Simulation summary

In experiments on YCuW2O8 (P1), the volume is 12.59 Å³/atom (diffraction). At the HSE06 level, triclinic YCuW2O8 (P-1) shows a volume of 13.0 Å³ per atom.